{"compound": "3R-ZnIn2S4", "method": "HSE06+D3(BJ)", "calculated VBM–CBM gap [eV]": 1.17, "measured": "optical gap 2.99 eV (from a fit that assumes a direct allowed transition, at 91 K, by optical absorption, on a single crystal)"}
{"compound": "ordered Sn0.3Si0.7", "space_group": "Cm, No. 8", "method": "HSE06", "calculated VBM–CBM gap [eV]": 0.77}
{"compound": "Al2GaP2As", "space_group": "I4mm, No. 107", "system": "+1% (110) biaxial strain", "method": "HSE06", "calculated VBM–CBM gap [eV]": 0.00}
{"compound": "HfIrFeB2", "space_group": "I-4m2, No. 119", "method": "LDA (VWN)", "calculated VBM–CBM gap [eV]": 0.00}
{"compound": "MgCdCo2O4", "space_group": "Cmmm, No. 65", "method": "HSE06", "remark": "doubtful", "calculated VBM–CBM gap [eV]": 2.57}
{"compound": "Nb5B6", "space_group": "Cmmm, No. 65", "system": "-2.4% biaxial strain in (100), no Poisson relaxation", "method": "r²SCAN", "calculated VBM–CBM gap [eV]": 0.00}
{"compound": "CoGaAl", "space_group": "P42/mmc, No. 131", "method": "M06-SX", "calculated VBM–CBM gap [eV]": 0.00}
{"compound": "Cd4HgSe2Te3", "space_group": "R3m, No. 160", "system": "uniaxial [11-20] strain of +3.6%", "method": "HSE06", "calculated VBM–CBM gap [eV]": 0.64}
{"compound": "CO2", "space_group": "P42/mnm, No. 136", "system": "input structure in space group P42/mnm", "method": "HISS", "calculated VBM–CBM gap [eV]": 9.45}
{"compound": "Sc2In2SeS5", "space_group": "Cm, No. 8", "method": "HSE06+D3", "calculated VBM–CBM gap [eV]": 1.99}
{"compound": "AuAlSTe", "space_group": "I212121, No. 24", "method": "HSE06", "calculated VBM–CBM gap [eV]": 1.14}
{"compound": "MgSc2Fe", "space_group": "P4/mmm, No. 123", "system": "-1% (001) biaxial strain", "method": "HSE06", "calculated VBM–CBM gap [eV]": 0.00}